First-principles data

According to HSE06, LiCu$_2$O$_2$ [Pnma] has a computed bandgap of 2.3 eV.
According to r2SCAN, SrCdSbH [P63mc] has a computed bandgap of 1.3 eV.
According to HSE06, sodium chromium oxide [I$\bar{4}$] has a computed bandgap of 2.3 eV.
According to BEEF-vdW, L21 ScNi$_2$Sn has a computed bandgap of 0.0 eV.
According to PBE, GdH2 [Fm-3m] has a computed bandgap of 0.0 eV.
At the r2SCANh level, barium calcium tungsten oxide [I4/m] shows a computed bandgap of 4.2 eV. In experiments on it, the optical gap is 3.6 eV (at room temperature, from the onset of optical absorption).
At the r2SCAN level, LuY$_3$H$_4$ [Fm$\bar{3}$m] shows a computed bandgap of 0.0 eV.
According to HSEsol, Li$_4$Sr$_3$Ge$_2$N$_6$ [C2/m] has a computed bandgap of 3.5 eV.
According to HSE06, NaAlP$_2$ [I$\bar{4}$m2] has a computed bandgap of 0.0 eV.
According to HSE06, CsNa2AuS2 [Pnnm] has a computed bandgap of 3.2 eV.
According to r2SCAN, BaCaThO$_4$ [Pmc2$_1$] has a computed bandgap of 3.8 eV.
At the r2SCAN level, HfMn$_2$Pt$_3$Sb$_3$ [Imm2] shows a computed bandgap of 0.0 eV.
According to r2SCAN, ThU3S4 [Pm-3m] has a computed bandgap of 0.0 eV.
At the HSEsol level, KAg$_3$S$_2$ [P$\bar{3}$m1] shows a computed bandgap of 2.5 eV.
According to HSE06, SiAsH5 [Cmc21] has a computed bandgap of 5.2 eV.
According to HSE06, CaWMoO₇ (calcium tungsten molybdenum oxide) [P1, triclinic] has a computed bandgap of 3.2 eV.